Computed values

formula	symmetry	case	functional	remark	formation enthalpy [eV per atom]	observed
CeZrNi4	F-43m, cubic	-	PBE	doubtful: it includes the strain energy of another functional's geometry	-0.33	-
SbGaSe2Te	Cm, monoclinic	-	LDA	doubtful: it includes the strain energy of another functional's geometry	-0.25	-
ordered InTe0.5Se0.5	P63mc, hexagonal	-	r2SCAN+D3(BJ)	-	-0.54	-
zinc-blende ZnS	F-43m, cubic	-	r²SCAN	-	-1.00	formation enthalpy = -206.1 kJ/mol
Ni6InAs	P4/mmm	-	PBE	-	-0.14	-
InGaSeTe	Cm, monoclinic	-	rev-vdW-DF2	-	-0.35	-
orthorhombic perovskite YScO3	-	-	PBEsol	doubtful: it includes the strain energy of another functional's geometry	-3.64	-
2H-WTe2	P63/mmc	-	WC	doubtful: it includes the strain energy of another functional's geometry	-0.07	WTe2 (Pmn21): formation enthalpy = -38 kJ/mol (single crystal, 298.15 K, fluorine combustion calorimetry)
Hg3SiO5	P4/nmm	-	PBEsol+D3(BJ)	doubtful: it includes the strain energy of another functional's geometry	-1.23	-
W3SnS7Se	P3m1, trigonal	-	LDA	doubtful: it includes the strain energy of another functional's geometry	-0.70	-
CaHoFe4Ge4	P4/mmm, tetragonal	-	PBE	-	-0.38	-
WNbS3Se	P3m1	-	r²SCAN	doubtful: it includes the strain energy of another functional's geometry	-0.96	-
SnPbGe2	P-4m2	-	PW91	doubtful: it includes the strain energy of another functional's geometry	0.16	-
GaAl2N3	Cm, monoclinic	44% unlike-species pairs, Cm ordering	PBEsol	-	-1.22	-
Ta2Zr3CN4	I4/mmm, tetragonal	-	PET-MAD-S 1.6 (machine-learned potential)	-	-1.41	-
GeSi2C3	C2/m, monoclinic	-	PBEsol	-	0.51	-
Ni2CuSn	Fm-3m, cubic	-	PBEsol	-	-0.18	-
GeAl2Te4	R-3m, rhombohedral	-	r2SCAN+rVV10	doubtful: it includes the strain energy of another functional's geometry	-0.09	-
NbMo2CrN4	P2/m, monoclinic	-	MACE-MPA-0 (machine-learned potential)	-	-0.51	-
δ′-NbN	-	relaxed from the NiAs structure type	PBE	-	-1.01	NbN (hexagonal): formation enthalpy = -55.9 kcal/mol (298 K)
CaMg14Ta	P-6m2, hexagonal	-	rev-vdW-DF2	doubtful: it includes the strain energy of another functional's geometry	0.12	-
ordered Cs0.5Rb0.5Br	R-3m, rhombohedral	-	PBE	-	-1.85	-
HfNbFe4	F-43m, cubic	-	SevenNet-0 (machine-learned potential)	-	-0.30	-
Cu3S2	P4mm, tetragonal	-	r²SCAN	-	-0.18	-
Ni7Zn5C3	Pmma, orthorhombic	-	PBE	-	0.10	-
TiMoN2	P4/mmm	-	LAK	doubtful: it includes the strain energy of another functional's geometry	-0.91	-
Ca2ZrHfO6	P4/mmm, tetragonal	-	r²SCAN	doubtful: it includes the strain energy of another functional's geometry	-3.52	-
BaCdF4	R-3m, rhombohedral	-	PBEsol	-	-2.96	-
Sc2V2IrCu	P4/mmm	-	PBE	doubtful: it includes the strain energy of another functional's geometry	-0.15	-
Ti5CN4	C2/m, monoclinic	-	MACE-MPA-0 (machine-learned potential)	-	-1.63	-
Pb7SiC8	P3m1, trigonal	-	optB88-vdW	-	1.42	-
Mn2CoO3	P-3m1	-	PBE	-	-1.04	-